monoclinic Mg3P2 (magnesium phosphide) (#12), -1.6% biaxial strain in the (001) plane / mBEEF / volume: 19.2 Å³/atom; vs experimental value: unstrained Mg3P2 (Pn-3m): volume = 20.75 Å³/atom (diffraction)
Mo3AlC2 (P63/mmc) / r²SCAN / volume: 12.4 Å³/atom
cubic CaB6 (calcium hexaboride) (#221) / MS0 / volume: 10.1 Å³/atom; vs experimental value: volume = 10.21 Å³/atom (diffraction)
monoclinic Cs2U2O7 (cesium diuranate) (#12), +1.5% biaxial strain in the (001) plane / PBEsol / volume: 19.8 Å³/atom
LiRuO3 (R-3m) / PBEsol / volume: 12.0 Å³/atom
tetragonal Ba4PBiS (#107), at 1 GPa / r²SCAN / volume: 40.3 Å³/atom
tetragonal Lu2AsBi (#129) / HSE06 / volume: 30.3 Å³/atom
trigonal Au5Ag4Sb (#156) / r²SCAN / volume: 20.5 Å³/atom
carbon dioxide-III / rVV10 (remark: doubtful: two programs disagree under rVV10) / volume: 14.0 Å³/atom; vs experimental value: CO2 (Pa-3): volume = 14.82 Å³/atom (150 K, diffraction)
orthorhombic Mg3YLu2Pd2Au (#38) / PET-OMat-S (machine-learned potential) / volume: 21.6 Å³/atom
cubic MnS2 (manganese disulfide) (#227) / PBEsol / volume: 17.0 Å³/atom; vs experimental value: MnS2 (Pa-3): volume = 18.76 Å³/atom (diffraction)
trigonal InGa2Al3As6 (#156), +1.6% uniaxial strain along [11-20] / HSE06 / volume: 23.9 Å³/atom
orthorhombic Na2NiO2 (#71), -1% biaxial strain in the (100) plane / r²SCAN / volume: 11.9 Å³/atom; vs experimental value: unstrained Na2NiO2 (Cmc21): volume = 11.84 Å³/atom (diffraction)
rhombohedral CuInSn2O6 (#146) / r²SCAN / volume: 12.4 Å³/atom
cubic ScGaBr6 (#225) / MS2 / volume: 34.7 Å³/atom
orthorhombic AgSbS2 (silver antimony sulfide) (#62), +1% biaxial strain in the (010) plane / r²SCAN / volume: 24.1 Å³/atom; vs experimental value: unstrained AgSbS2 (C2/c): volume = 23.17 Å³/atom (diffraction)
monoclinic BiNbO4 (bismuth niobate) (#15) / PBEsol / volume: 13.0 Å³/atom; vs experimental value: BiNbO4 (P-1): volume = 13.55 Å³/atom (diffraction)
Ge3Se4 (C2/m), +1.6% biaxial strain in the (010) plane / PBEsol / volume: 22.7 Å³/atom
HfNbN (P4/nmm) / r²SCAN / volume: 14.1 Å³/atom
cubic Hf3Al (#223) / LDA / volume: 19.4 Å³/atom
hexagonal GaB2As3 (#186), -0.5% biaxial strain in the (0001) plane / PET-OMat-S (machine-learned potential) / volume: 16.7 Å³/atom
monoclinic TiMo2Si3Ge3 (#5), +2.4% uniaxial strain along [010] / LDA / volume: 14.3 Å³/atom
monoclinic PbGe7SeTe7 (#8) / r²SCAN / volume: 28.6 Å³/atom
hexagonal Sc4C2SbAs (#187), +1% biaxial strain in the (11-20) plane / PBEsol / volume: 16.9 Å³/atom